BaMgO3Sr in Imm2 / PBEsol / V/N: 16.3 Å³ per atom
Pb2SnTiO6 in P4/mmm / SevenNet-l3i5 (machine-learned potential) / V/N: 13.3 Å³ per atom
BC2O in Pmm2 / SevenNet-l3i5 (machine-learned potential) / V/N: 9.6 Å³ per atom
NiW2 in Fm-3m / PET-OMat-S (machine-learned potential) / V/N: 16.0 Å³ per atom
B2NP in Cm, -1.5% biaxial strain in the (001) plane / MACE-MPA-0 (machine-learned potential) / V/N: 8.7 Å³ per atom
GePt2 in P63/mmc / PBEsol / V/N: 15.3 Å³ per atom
S7SeW4 in P3m1, -3% uniaxial strain along [11-20] / rev-vdW-DF2 / V/N: 17.9 Å³ per atom
Th2S3-type Ti2O3 in Pnma / MACE-MPA-0 (machine-learned potential) / V/N: 9.1 Å³ per atom [lab value: Ti2O3 (R-3c): volume = 10.53 Å³/atom (diffraction)]
AuInSSe in P3m1 / LDA / V/N: 24.8 Å³ per atom
CdMg2O4Zn in P3m1, +2.4% biaxial strain in the (11-20) plane / LDA / V/N: 12.8 Å³ per atom
C2HfO8Zr in I-4m2, at 1.5 GPa / vdW-DF-cx / V/N: 9.3 Å³ per atom
GaBN2 in P-62m / rev-vdW-DF2 / V/N: 11.5 Å³ per atom
Ba2O6SnZr in P4/mmm, at 10 GPa / PBE / V/N: 14.1 Å³ per atom
body-centered cubic V / LDA / V/N: 12.5 Å³ per atom [lab value: volume = 13.72 Å³/atom (diffraction)]
Mn2SSe in R-3m / PBEsol / V/N: 17.1 Å³ per atom
Al2As7Ga2In3 in R3m, +1% biaxial strain in the (0001) plane / PET-OMat-S (machine-learned potential) / V/N: 26.6 Å³ per atom